DFT results

Q: What does DFT (r2SCAN) give for Cu3SbSe4 (space group I-42m)?
A: The atomic volume is 22.6 Å^3/atom.
As measured, it has a volume of 22.59 Å³/atom (diffraction).

Q: What does DFT (PBEsol) give for hexagonal La2GaSi2Ge (space group P-6m2)?
A: The atomic volume is 21.8 Å^3/atom.

Q: What does rev-vdW-DF2 give for orthorhombic Cs2CdS2 (space group Ibam)?
A: The atomic volume is 35.5 Å^3/atom.

Q: What does PET-OMAD-S (machine-learned potential) give for hexagonal In2GaAlO6 (space group P-6m2) (ε_biax = +1.6% in the (0001) plane)?
A: The atomic volume is 11.5 Å^3/atom.